Simulation summary

formula; symmetry; system; theory; result; lab value
orthorhombic Al1 As1 Ga1 P1; No. 25; Se incorporated on the P sublattice, doped with 25% selenium; r2SCAN meta-GGA; "a 4.010 angstrom; cell length b 3.937 angstrom; lattice parameter c 5.576 angstrom; average distance from the dopant site to its 4 nearest neighbors 2.540 angstrom; relative change in volume per atom 2.106 %"; -
orthorhombic indium monosulfide; No. 58; -; DFT (PBEsol); "a 4.376 angstrom; cell length b 10.68 angstrom; lattice parameter c 3.951 angstrom; density ρ 5.283 g cm⁻³; average nearest-neighbor distance 2.517 angstrom; average nearest-neighbor distance around S (CN = 3) 2.555 angstrom"; a = 4.451, b = 10.65, c = 3.946 Å (orthorhombic, single crystal, 275 K, single-crystal X-ray diffraction, on the paper's own axes), density = 5.18 g/cm³
monoclinic N5 Ti4 Zr1; No. 12; -; r2SCAN meta-GGA; "a 10.12 angstrom; cell length b 3.049 angstrom; lattice parameter c 7.479 angstrom"; -
rhombohedral Cl3 Cu4 I1; No. 160; S incorporated on the I sublattice, -1% biaxial strain in the (111) plane (indexed on the ordered cell), 1 in 4; DFT (PBEsol); "a 7.671 angstrom; lattice parameter c 9.367 angstrom; average distance from the dopant site to its 4 nearest neighbors 2.152 angstrom; relative change in volume per atom -1.663 %"; -
monoclinic Hf1 N5 Ti2 Zr2; No. 12; Ta incorporated on the Zr sublattice, doped with 16.7% tantalum; DFT (PBE); "a 9.941 angstrom; cell length b 4.451 angstrom; lattice parameter c 7.031 angstrom; average distance from the dopant site to its 6 nearest neighbors 2.207 angstrom; relative change in volume per atom -0.919 %"; -
rhombohedral Cu1 K1 Na4 Sb2; No. 166; Ge incorporated on the Sb sublattice, 1-in-8 replacement; DFT (PBEsol); "a 5.313 angstrom; lattice parameter c 27.10 angstrom; ⟨dNN⟩ at the dopant site 2.283 angstrom; relative change in volume per atom -1.065 %"; -
β-silicon nitride; -; O incorporated on the N sublattice (site 2 of 2), 1-in-16 replacement; r2SCAN meta-GGA; "a 7.626 angstrom; lattice parameter c 2.919 angstrom; average distance from the dopant site to its 3 nearest neighbors 1.809 angstrom; relative change in volume per atom 0.989 %"; -
trigonal Ga1 In3 Se4; No. 156; -; PBE+D3(BJ); "a 3.954 angstrom; lattice parameter c 16.55 angstrom"; -
Ba2ZrPbO6; P4/mmm; Sb substituting for Zr, 1 in 4; DFT (PBE); "a 6.073 angstrom; lattice parameter c 4.279 angstrom; average distance from the dopant site to its 6 nearest neighbors 2.040 angstrom; relative change in volume per atom 0.740 %"; -
CdHg3STe3; Pmm2; -; DFT (PBE); "a 4.591 angstrom; cell length b 9.202 angstrom; lattice parameter c 6.454 angstrom; density ρ 6.877 g cm⁻³; average nearest-neighbor distance 2.741 angstrom; average nearest-neighbor distance around Hg (CN = 4) 2.800 angstrom"; -
trigonal In1 N3 Sc2; No. 164; Hf incorporated on the Sc sublattice (site 1 of 2), 1-in-12 replacement; DFT (PBE); "a 3.244 angstrom; lattice parameter c 15.85 angstrom; average distance from the dopant site to its 6 nearest neighbors 2.225 angstrom; relative change in volume per atom 0.104 %"; -
trigonal Ta2N (ditantalum nitride); No. 164; O incorporated on the N sublattice, 1-in-9 replacement; DFT (PBEsol); "a 3.069 angstrom; lattice parameter c 4.854 angstrom; average distance from the dopant site to its 6 nearest neighbors 2.217 angstrom; relative change in volume per atom 0.169 %"; -
trigonal selenium; No. 154; -; DFT (PBEsol); "a 4.015 angstrom; lattice parameter c 5.130 angstrom"; a = 4.368, c = 4.958 Å (trigonal chain structure, x-ray diffraction)
orthorhombic ZrP2 (zirconium diphosphide); No. 62; -; DFT (PBEsol); "a 6.413 angstrom; cell length b 3.479 angstrom; lattice parameter c 8.723 angstrom; density ρ 5.229 g cm⁻³; average nearest-neighbor distance 2.580 angstrom; shortest interatomic distance 2.367 angstrom"; a = 6.505, b = 3.517, c = 8.757 Å (diffraction, on the paper's own axes), density = 5.098 g/cm³ (X-ray)
cubic PtAs2 (platinum diarsenide); No. 205; S incorporated on the As sublattice, 1-in-16 replacement; r2SCAN meta-GGA; "a 6.011 angstrom; average distance from the dopant site to its 4 nearest neighbors 2.478 angstrom; relative change in volume per atom 0.117 %"; -
HfTeS2; P21/m; -; PBE+D3(BJ); "a 5.053 angstrom; cell length b 3.707 angstrom; lattice parameter c 9.595 angstrom; density ρ 7.001 g cm⁻³; average nearest-neighbor distance 2.580 angstrom; lattice angle β of the conventional cell 102.3 deg"; -
trigonal S4 Ta1 W1; No. 164; -; PBE+D3(BJ); "a 3.228 angstrom; lattice parameter c 24.10 angstrom"; -
hexagonal Hg2 Na1; No. 191; -; DFT (PBE); "a 5.189 angstrom; lattice parameter c 3.319 angstrom; density ρ 9.101 g cm⁻³; average nearest-neighbor distance 3.104 angstrom; shortest interatomic distance 2.996 angstrom"; a = 5.029, c = 3.23 Å (diffraction), density = 9.94 g/cm³ (modified AlB2 type)
trigonal Mo1 S3 Se1 W1; No. 156; -; r²SCAN+D3(BJ); "a 3.198 angstrom; lattice parameter c 12.55 angstrom"; -
In5As4Sb; R3m; -; DFT (PBEsol); "a 4.367 angstrom; lattice parameter c 53.56 angstrom; density ρ 5.605 g cm⁻³; average nearest-neighbor distance 2.652 angstrom; shortest interatomic distance 2.626 angstrom"; -
cadmoselite (cadmium selenide); -; P incorporated on the Se sublattice, 1-in-18 replacement; DFT (PBEsol); "a 4.293 angstrom; lattice parameter c 7.024 angstrom; average distance from the dopant site to its 4 nearest neighbors 2.484 angstrom; relative change in volume per atom -0.807 %"; -
rhombohedral Co1 Ni1 Si4; No. 166; -; DFT (PBE); "a 3.802 angstrom; lattice parameter c 18.67 angstrom"; -
orthorhombic Mo1 Re1 S2 Te2; No. 44; As incorporated on the Te sublattice (next to 2 Mo and 1 Re), doped with 12.5% arsenic; r2SCAN meta-GGA; "a 7.066 angstrom; cell length b 7.358 angstrom; lattice parameter c 10.15 angstrom; average distance from the dopant site to its 3 nearest neighbors 2.664 angstrom; relative change in volume per atom -0.934 %"; -
rhombohedral KNbO3; R3m; Mg substituting for K, 1 in 7; DFT (PBEsol); "a 5.625 angstrom; lattice parameter c 6.937 angstrom; average distance from the dopant site to its 12 nearest neighbors 2.743 angstrom; relative change in volume per atom -1.220 %"; -
triclinic Cd1 Mg1 O6 Zn4; No. 1; Cl incorporated on the O sublattice (site 2 of 6), 1-in-12 replacement; DFT (PBEsol); "a 3.333 angstrom; cell length b 5.443 angstrom; lattice parameter c 8.842 angstrom; average distance from the dopant site to its 4 nearest neighbors 2.421 angstrom; relative change in volume per atom 5.664 %"; -
monoclinic Ge1 Pt4 Si3; No. 6; In incorporated on the Si sublattice (site 3 of 3), doped with 16.7% indium; DFT (PBE); "a 5.757 angstrom; cell length b 3.678 angstrom; lattice parameter c 6.166 angstrom; average distance from the dopant site to its 8 nearest neighbors 2.786 angstrom; relative change in volume per atom 3.570 %"; -
rhombohedral MoO3 (molybdenum trioxide); No. 166; -; DFT (PBEsol); "a 5.361 angstrom; lattice parameter c 6.563 angstrom; density ρ 4.390 g cm⁻³; average nearest-neighbor distance 1.895 angstrom; average nearest-neighbor distance around Mo (CN = 6) 1.895 angstrom"; MoO3 (rhombic, Pnma): density = 4.7 g/cm³
cristobalite-like boron phosphate; -; Sn incorporated on the P sublattice, 1-in-5 replacement; r2SCAN meta-GGA; "a 4.441 angstrom; lattice parameter c 6.793 angstrom; average distance from the dopant site to its 4 nearest neighbors 1.936 angstrom; relative change in volume per atom 6.103 %"; -
hexagonal N4 Nb2 S1 Se1 Y2; No. 187; C incorporated on the N sublattice (3-fold site), doped with 8.33% carbon; DFT (PBEsol); "a 3.656 angstrom; lattice parameter c 12.94 angstrom; average distance from the dopant site to its 3 nearest neighbors 2.163 angstrom; relative change in volume per atom 0.610 %"; -
trigonal Al4 As5 Ga2 P1; No. 156; -; DFT-LDA; "a 3.941 angstrom; lattice parameter c 19.49 angstrom"; -
rhombohedral Al1 C2 V1; No. 160; -; DFT (PBEsol); "a 3.253 angstrom; lattice parameter c 15.32 angstrom; density ρ 3.618 g cm⁻³; average nearest-neighbor distance 1.892 angstrom; shortest interatomic distance 1.807 angstrom"; -
trigonal Bi2 Se1 Te1; No. 156; Cl incorporated on the Se sublattice (site 1 of 3), 1-in-9 replacement; PBE+D3(BJ); "a 4.357 angstrom; lattice parameter c 22.93 angstrom; average distance from the dopant site to its 3 nearest neighbors 3.002 angstrom; relative change in volume per atom 0.820 %"; -